CaFe6O10 in P-1 was studied in r²SCAN+U, where its highest magnetic moment on any atom equals 3.99 Bohr magnetons, its saturation magnetic polarisation J_s equals 0.00 T and its FM stabilisation energy against the most favourable competing order equals -213 meV per magnetic atom.
Within r2SCAN meta-GGA, MoTi3 in Fm-3m, cubic is found to have a crystal density of 6.01 g cm⁻³, an energy relative to the most stable decomposition products of 57 meV atom⁻¹, a crystal binding energy relative to isolated atoms of 4.93 eV/atom and a density of states at the Fermi level of 1.28 per eV per atom.
As5Cd2Th7 in Cmmm, orthorhombic was studied in r2SCAN meta-GGA, where its total magnetic moment per atom equals 0.00 μ_B/atom.
Fe5Si3 in Cmmm (no spin) was studied in r2SCAN meta-GGA, where its volume per atom equals 10.2 Å3/atom. When Fe5Si3 (P63/mcm) is measured, the volume is 11.58 Å³/atom (diffraction).
B2Ru3Ti in Pnma, orthorhombic was studied in r2SCAN meta-GGA, where its heat of formation equals -0.52 eV/atom.
PaNiSn in F-43m was studied in r2SCAN meta-GGA, where its bulk modulus equals 114 GPa.
Within r2SCAN meta-GGA, Cu2InLaO5 in Pc, monoclinic is found to have a highest magnetic moment on any atom of 0.64 Bohr magnetons, a saturation magnetic polarisation J_s of 0.00 T and a FM stabilisation energy against the most favourable competing order of -2 meV per magnetic atom.
Within G₀W₀@r²SCAN, BaF5Tl in Pmn21, orthorhombic is found to have a theoretical difference between the direct and fundamental G0W0 band gaps without excitonic effects of 0.00 eV.